Simulation summary

According to LDA, MgVRh4Ga2 (P4/mmm, no. 123) has a magnetic moment of 0.07 μB per atom. According to r²SCAN, Co2FeSi (P4/mmm, no. 123) has a magnetic moment of 1.27 μB per atom. In the lab, Co2FeSi (Fm-3m) shows a saturation moment per atom of 1.468 μB. According to TM, KRuBi2O6 (R3, no. 146) has a magnetic moment of 0.30 μB per atom. According to r²SCAN, Cr3FeCo4 (I4/mmm, no. 139) (+1.5% biaxial strain in the (001) plane) (remark: doubtful) has a magnetic moment of 0.00 μB per atom. According to r²SCAN, Mg2Co10As3P (C2, no. 5) (remark: doubtful: it relaxed to a cell whose proportions differ from the given one's by over 8%) has a magnetic moment of 0.75 μB per atom. According to r²SCAN, CdLa2MnO6 (R3, no. 146) (R3 order with 71% unlike pairs) has a magnetic moment of 0.30 μB per atom. At the rev-vdW-DF2 level, V2Ti2S5Se3 (Pm, no. 6) shows a magnetic moment of 0.10 μB per atom. At the GGA-PBEsol level, Fe4Pt5Ni (P4/mmm, no. 123) (at 3 GPa) shows a magnetic moment of 1.35 μB per atom. At the LDA level, ScCr2Ge2 (I4/mmm, no. 139) (-1.5% biaxial strain in the (001) plane) shows a magnetic moment of 0.00 μB per atom. According to HSE, MnCo2B4 (Immm) has a magnetic moment of 0.55 μB per atom. At the LDA level, HfV2Se6 (C2/m, no. 12) shows a magnetic moment of 0.22 μB per atom. According to LDA, Mn2V3AlS8 (R-3m, no. 166) has a magnetic moment of 0.28 μB per atom.